## ordered W0.5Mo0.5S2 (space group Pmma)
rev-vdW-DF2 results
computed bandgap energy: 0.84 eV
expt.: W0.5Mo0.5S2 (alloy, P63/mmc): band gap 1.4 eV (photoluminescence at ambient conditions)

## calcium cobalt oxide Ca2CoO3 (space group C2/m)
DFT-PBEsol results
remark: not the ground state
cell volume per atom: 12.0 A^3/atom
expt.: Ca2CoO3 (Cm): volume 19.71 Å³/atom (diffraction)